{"compound": "CdSiN2", "space_group": "I-42d, tetragonal", "system": "external pressure of 10 GPa", "method": "BEEF-vdW", "computed smallest direct gap [eV]": 2.549}
{"compound": "intermetallic WV", "space_group": "Fd-3m, cubic", "method": "r2SCAN", "volume [Å³ per atom]": 14.6}
{"compound": "intermetallic LiMgZrAu", "space_group": "F-43m, cubic", "method": "SCAN+rVV10", "formation energy [eV per atom]": -0.61}
{"compound": "KAu2P2", "space_group": "I4/mmm", "method": "HSE06", "computed band gap [eV]": 0.00}
{"compound": "Ga2Se5 (gallium selenide)", "space_group": "I4/m, tetragonal", "method": "r2SCAN", "remark": "doubtful", "hole mass (harmonic mean over directions) [m_e]": 0.660}
{"compound": "intermetallic V3Cr", "space_group": "P4/mmm, tetragonal", "method": "PBEsol", "remark": "without LO-TO splitting", "highest zone-center phonon [cm⁻¹]": 303}
{"compound": "CsZnP (cesium zinc phosphide)", "space_group": "P63/mmc, hexagonal", "method": "r2SCAN", "volume [Å³ per atom]": 28.3}
{"compound": "In2Ga2N3As", "space_group": "Cm, monoclinic", "method": "r2SCAN", "volume [Å³ per atom]": 16.0}
{"compound": "intermetallic Sr5Mg", "space_group": "P-6m2, hexagonal", "method": "r2SCAN", "volume [Å³ per atom]": 51.6}
{"compound": "ZnCd2SeTe2", "space_group": "I-4m2, tetragonal", "method": "PBEsol", "computed band gap [eV]": 0.57}
{"compound": "TiSrSi2O7", "space_group": "Cmcm, orthorhombic", "system": "ε_[001] = +0.75%, uniaxial", "method": "PBEsol", "static dielectric constant": 10.9}
{"compound": "Sr2SCl2", "space_group": "R-3m, rhombohedral", "method": "vdW-DF3-opt2", "remark": "without LO-TO splitting", "highest zone-center phonon [cm⁻¹]": 236}
{"compound": "CsRb2K2H5 (cesium rubidium potassium hydride)", "space_group": "C2/m, monoclinic", "method": "PBEsol", "density [g/cm³]": 2.537, "mean distance to the nearest neighbour [Å]": 2.858, "lattice constant a [Å]": 13.71, "lattice constant b [Å]": 4.150, "lattice constant c [Å]": 10.24, "β of the conventional cell [°]": 119.6}
{"compound": "SrClBr", "space_group": "R-3m", "system": "-1% biaxial strain in the (11-20) plane", "method": "r2SCAN", "lattice constant c [Å]": 25.05, "density [g/cm³]": 3.630, "mean distance to the nearest neighbour [Å]": 3.012, "shortest distance from Cl to its first shell of neighbours [Å]": 2.957, "longest distance from Cl to its first shell of neighbours [Å]": 3.096, "strain normal to the (11-20) plane [%]": 1.047}
{"compound": "Ca6Al3GaAs8 (calcium aluminum gallium arsenide)", "space_group": "P1, triclinic", "method": "PBEsol", "longitudinal speed of sound in a polycrystal [km/s]": 4.943, "transverse speed of sound in a polycrystal [km/s]": 2.847, "elastic Debye temperature [K]": 328.1}
{"compound": "intermetallic Ba2SrGa2", "space_group": "P-3m1, trigonal", "method": "r2SCAN", "remark": "doubtful", "resistivity from phonons at 300 K (in the basal plane) [μΩ cm]": 109.0, "resistivity from phonons at 300 K (along c) [μΩ cm]": 136.8, "electron-phonon coupling constant λ": 0.356, "electrons' mean free path at 300 K [nm]": 4.712}
{"compound": "Zr3InN", "space_group": "Pm-3m", "method": "MACE-MPA-0 (machine-learned potential)", "remark": "without LO-TO splitting", "highest zone-center phonon [cm⁻¹]": 331}
{"compound": "intermetallic Ba4Tl3InBi4", "space_group": "Cm, monoclinic", "system": "with the lattice vectors of Ba4Tl3InSb4", "method": "PBEsol", "remark": "doubtful", "static dielectric constant": 20.2}
{"compound": "AuIn2", "space_group": "Fm-3m", "system": "+1.6% uniaxial strain along [111]", "method": "HSE06", "computed band gap [eV]": 0.00, "observed": "unstrained AuIn2 (Fm-3m): band gap = 0 eV (a metal, no gap)"}
{"compound": "Cu3PSe4", "space_group": "P-43m, cubic", "system": "-0.5% (001) biaxial strain", "method": "SCAN", "computed band gap [eV]": 0.00, "observed": "unstrained Cu3PSe4 (Pmn21): band gap = 1.35 eV (optical band gap)"}
{"compound": "YHBrI", "space_group": "P63mc", "system": "at 2 GPa", "method": "G0W0+BSE", "refractive index at 589 nm with excitons": 2.350}
{"compound": "AgInSnO4", "space_group": "I-4", "method": "r2SCAN", "volume [Å³ per atom]": 18.2}
{"compound": "CdGa2Se2 (cadmium gallium selenide)", "space_group": "R-3m, rhombohedral", "method": "PBEsol", "remark": "without LO-TO splitting", "highest zone-center phonon [cm⁻¹]": 304}
{"compound": "SiGe", "space_group": "I212121, orthorhombic", "method": "PET-MAD-S 1.6 (machine-learned potential)", "volume [Å³ per atom]": 21.4}
{"compound": "GaInIr2Ca4N2", "space_group": "I4/mmm, tetragonal", "method": "r2SCAN+SOC", "volume [Å³ per atom]": 19.4}
{"compound": "Zn3Cd2S2Te3", "space_group": "R3m, rhombohedral", "method": "r2SCAN+D4", "volume [Å³ per atom]": 26.9}
{"compound": "Bi2OS2", "space_group": "Ibam, orthorhombic", "system": "applied [100]–[001] shear of +1.5%", "method": "HISS+SOC", "computed band gap [eV]": 1.77, "observed": "Bi2OS2 (P4/nmm): optical gap = 0.99 eV (from a Tauc plot that assumes a direct transition, at an unstated temperature, by diffuse reflectance, on a powder)"}
{"compound": "intermetallic MnGa2In6", "space_group": "P-62m, hexagonal", "method": "HSE12", "computed band gap [eV]": 0.00}
{"compound": "NbAgCo2Ni2", "space_group": "Imm2", "method": "r2SCAN", "density of states within about 0.4 eV of the Fermi level [states/eV per atom]": 0.842, "spin polarisation near the Fermi level [%]": -38.10, "largest spin moment on one atom [μB]": 1.566}
{"compound": "Zr2Ir2BiSb", "space_group": "P-4m2", "method": "PET-OMAD-S (machine-learned potential)", "formation energy [eV per atom]": -0.79}
{"compound": "Ga7NAs6", "space_group": "I-4m2, tetragonal", "method": "PET-OMAD-S (machine-learned potential)", "remark": "without LO-TO splitting", "highest zone-center phonon [cm⁻¹]": 424}
{"compound": "Mg2CdZnSe4 (magnesium cadmium zinc selenide)", "space_group": "Pmm2, orthorhombic", "method": "LDA", "formation energy [eV per atom]": -0.90}